Calculated properties

Calculations on rhombohedral ScBiS₃ (R3c) (T = 300 K) with r2SCAN yield a lattice thermal conductivity (a) of 2.1 W/(m K), a lattice thermal conductivity (b) of 2.1 W/(m K) and a lattice thermal conductivity (c) of 2.6 W/(m K).

Calculations on orthorhombic perovskite VScO₃ with r2SCAN+U yield a highest phonon frequency of 723 cm-1, a highest longitudinal phonon frequency at gamma of 712 cm-1, a mean phonon frequency of 375 cm-1, a Debye temperature of the mean phonon frequency of 719 K, a widest phonon gap of 0 cm-1 and a zero point energy of 69.7 meV/atom.

Calculations on p-type transport in orthorhombic Nb₃AgO₈ (Ibam) with r2SCAN + SOC yield a Seebeck coefficient at 300 K (doping 1e+18 per cm³) of 722 μV/K, a Seebeck coefficient at 300 K (doping 1e+19 per cm³) of 524 μV/K, a Seebeck coefficient at 300 K (doping 1e+20 per cm³) of 327 μV/K and a Seebeck coefficient at 300 K (doping 1e+21 per cm³) of 144 μV/K.

Calculations on Heusler InTiNi₂ with r2SCAN yield a highest mode slope of 2.9 cm-1/GPa, a highest mode Gruneisen parameter of 2.10, a least Gruneisen parameter of modes from 50 cm-1 of 1.94 and a bulk modulus of 164 GPa.

With r2SCAN+U, we obtain for triclinic CrMnCa₂O₆ (P1̄) (remark: without LO-TO splitting) a top optical phonon of 757 cm⁻¹.

Calculations on Au(AsF6)2 (P-1) with r2SCAN+rVV10 yield a net moment of 0.00 μB per atom.

With r2SCAN, we obtain for monoclinic ZnMg₂S₃ (Cc) a mean on site force constant (Mg) of 116 N/m, a mean on site force constant (Zn) of 105 N/m and a mean on site force constant (S) of 136 N/m.

Calculations on triclinic Ba₃Nb₂O₁₈P₄ (P1̄) with r2SCAN yield a highest phonon frequency of 1184 cm-1, a highest longitudinal phonon frequency at gamma of 1184 cm-1, a mean phonon frequency of 448 cm-1, a Debye temperature of the mean phonon frequency of 859 K, a widest phonon gap of 176 cm-1 and a zero point energy of 83.3 meV/atom.

Calculations on hexagonal MoWTeSe₃ (P6̄m2) with r2SCAN+rVV10 and r2SCAN (remark: signs depend on the cell's orientation) yield a piezoelectric strain coefficient (d22) of 0.9 pC/N.

With HSE06 + SOC, we obtain for p-type transport in rhombohedral Ga₂Mg₃Se₆ (R3) a Seebeck coefficient at 900 K (doping 1e+18 per cm³) of 718 μV/K, a Seebeck coefficient at 900 K (doping 1e+19 per cm³) of 519 μV/K, a Seebeck coefficient at 900 K (doping 1e+20 per cm³) of 322 μV/K and a Seebeck coefficient at 900 K (doping 1e+21 per cm³) of 129 μV/K.

Calculations on orthorhombic MnCa₃N₃ (Cmcm) with r2SCAN yield a rms displacement along one axis at 0 K (Ca) of 0.047 Å, a rms displacement along one axis at 0 K (Mn) of 0.038 Å and a rms displacement along one axis at 0 K (N) of 0.059 Å.

With r2SCAN, we obtain for monoclinic OsInCa₂O₆ (P2₁/c) a net moment of 0.00 μB per atom.

Calculations on orthorhombic zinc orthotitanate (Zn₂TiO₄) (Imma) with r2SCAN yield an energy of formation of -2.34 eV per atom. Experimentally, Zn2TiO4 (Fd-3m) has a formation enthalpy of -1650 kJ/mol (298 K, experimental value quoted from Kubaschewski's tables).

With r2SCAN+rVV10, we obtain for orthorhombic RbAs (P2₁2₁2₁) a vibrational free energy (50 K) of 17 meV/atom, a vibrational free energy (100 K) of 9 meV/atom, a vibrational free energy (200 K) of -23 meV/atom, a vibrational free energy (298 K) of -66 meV/atom, a vibrational free energy (600 K) of -242 meV/atom and a vibrational free energy (1000 K) of -536 meV/atom.

With r2SCAN+U and HSE06, we obtain for tetragonal SnZrMnO₆ (P4₂nm) a static permittivity of 19.7.

With PBEsol on HSE06 bands, we obtain for holes in ceria (CeO2) (Fm-3m) a highest phonon energy of 70 meV.

Calculations on cubic Ta₃ZrC₄ (Pm3̄m) with PBEsol + SOC yield a plasma energy of 7.1 eV, a root mean square Fermi speed of 0.85 ×10⁶ m/s, a states of both spins at Fermi level of 0.30 per eV per atom, an electron phonon coupling lambda of 0.67, a transport electron phonon coupling of 0.86 and a phonon energy below which half of the transport coupling lies of 17 meV.

Calculations on InCrO3 (R-3) with r2SCAN+U yield a highest phonon frequency of 663 cm-1, a mean phonon frequency of 374 cm-1, a Debye temperature of the mean phonon frequency of 718 K, a widest phonon gap of 26 cm-1, a zero point energy of 69.6 meV/atom and an isochoric specific heat at 298 K of 0.436 J/(g K).

Calculations on tetragonal In₂Pd₈Se (P4/mmm) with r2SCAN yield an electron phonon coupling lambda of 0.20, a three lowest branches share of lambda of 29 %, a superconducting temperature of 0.00 K, a superconducting temperature anisotropic of 0.00 K, a Sommerfeld coefficient with phonon enhancement of 8.7 mJ/(K² mol of formula units) and a states of both spins at Fermi level of 0.28 per eV per atom.

With HSE06 + SOC, we obtain for p-type transport in potassium chloride (KCl) a Seebeck coefficient at 300 K (doping 1e+18 per cm³) of 686 μV/K, a Seebeck coefficient at 300 K (doping 1e+19 per cm³) of 488 μV/K, a Seebeck coefficient at 300 K (doping 1e+20 per cm³) of 294 μV/K and a Seebeck coefficient at 300 K (doping 1e+21 per cm³) of 131 μV/K.

Calculations on trigonal SrSbAsO₆ (P312) (T = 300 K) with r2SCAN yield a frequency below which heat is carried (50%) of 79 cm-1 and a frequency below which heat is carried (90%) of 205 cm-1.

With r2SCAN + SOC, we obtain for electron transport in tetragonal Cu₂SrBaSe₂F₂ (P4mm) a Seebeck coefficient at 300 K (doping 1e+18 per cm³) of -359 μV/K, a Seebeck coefficient at 300 K (doping 1e+19 per cm³) of -181 μV/K, a Seebeck coefficient at 300 K (doping 1e+20 per cm³) of -88 μV/K and a Seebeck coefficient at 300 K (doping 1e+21 per cm³) of -20 μV/K.

With r2SCAN, we obtain for tetragonal Pd₂La₂O₅ (P4₂/m) a thermal expansion at 300 K (a) of 9.4 ppm/K, a thermal expansion at 300 K (b) of 9.4 ppm/K and a thermal expansion at 300 K (c) of 7.2 ppm/K.

With r2SCAN+rVV10 and r2SCAN, we obtain for trigonal ZnCdSe₂ (P3m1) (remark: signs depend on the cell's orientation) a piezoelectric stress coefficient (e15) of -0.12 C/m², a piezoelectric stress coefficient (e22) of 0.19 C/m², a piezoelectric stress coefficient (e31) of -0.13 C/m² and a piezoelectric stress coefficient (e33) of 0.15 C/m².